Computed values

r2SCAN run on ordered Sn0.125Si0.375Ge0.5 (P-4m2, No. 115), -0.8% uniaxial strain along [001] (remark: without LO-TO splitting) finished: highest Γ-point phonon frequency = 399 cm-1
PBE run on rhodium(III) sulfide (R-3c, No. 167), at 3 GPa (remark: without LO-TO splitting) finished: highest Γ-point phonon frequency = 425 cm-1
HSE06@PBE run on Hf2PbSrO6 (Amm2, No. 38) finished: computed VBM–CBM gap = 4.64 eV
PBEsol run on Cd3HgSe4 (P-43m) (remark: without LO-TO splitting) finished: highest Γ-point phonon frequency = 184 cm-1
PBE+U run on V2YSrO6 (Pmn2_1, No. 31) finished: magnetization M = 0.00 μB/atom
PBE run on ReMgSr2O6 (Fm-3m, No. 225) finished: volume per atom = 12.6 A^3/atom; vs measured: ReMgSr2O6 (I4/mmm): volume = 12.30 Å³/atom (diffraction)
PBEsol run on InPd2Sc (Fm-3m, No. 225), on the lattice of ScAg2In finished: density of states within about 0.2 eV of the Fermi energy = 0.556 states/eV per atom, Fermi-surface average of vF = 6.253 10⁵ m/s
PET-MAD-S 1.6 (machine-learned potential) run on PbGe3Si2N8 (C2, No. 5) finished: volume per atom = 11.5 A^3/atom
PET-OMAD-S (machine-learned potential) run on beta-dimolybdenum nitride, -1.5% biaxial strain in the (001) plane finished: volume per atom = 11.6 A^3/atom; vs measured: unstrained Mo2N (I41/amd): volume = 11.76 Å³/atom (diffraction)
PBEsol run on α-potassium hydrogen difluoride, +1.5% uniaxial strain along [110] finished: volume per atom = 13.4 A^3/atom; vs measured: unstrained KHF2 (I4/mcm): volume = 13.68 Å³/atom (diffraction)
LDA run on ordered Ge0.875Si0.125C (P3m1, No. 156) (remark: doubtful: it includes the strain energy of another functional's geometry) finished: ΔEf = 0.71 eV per atom
PET-OMAD-S (machine-learned potential) run on w-boron nitride (P6_3mc, No. 186), +1% uniaxial strain along [11-20] finished: volume per atom = 5.9 A^3/atom; vs measured: unstrained BN (F-43m): volume = 5.91 Å³/atom (diffraction)
HSE06@PBE run on cadmium indium selenide (I-42m, No. 121), -2.4% biaxial strain in the (001) plane finished: computed VBM–CBM gap = 1.49 eV; vs measured: unstrained CdIn2Se4 (P-42m): band gap = 1.55 eV (photocurrent spectral response in a photoelectrochemical cell)
MACE-MPA-0 (machine-learned potential) run on PdTa2Se6, two-dimensional crystal, +1.6% uniaxial strain in its plane, at right angles to a shortest lattice vector finished: energy relative to the unstrained structure = 2.189 meV/atom, uniaxial stress as force per unit width (positive for tension) = 1.201 N/m
MACE-MPA-0 (machine-learned potential) run on ordered In0.25Al0.75Sb (Pmm2, No. 25), -2.25% biaxial strain in the (100) plane, other dimensions held finished: energy relative to the unstrained structure = 12.14 meV/atom, average in-plane normal stress (+ tensile, − compressive) = -2.923 GPa
PBE+D3(BJ) run on BiSb3S3Te3 (R3m), -3% uniaxial strain along [100] finished: ⟨ε⊥⟩ = 1.060 %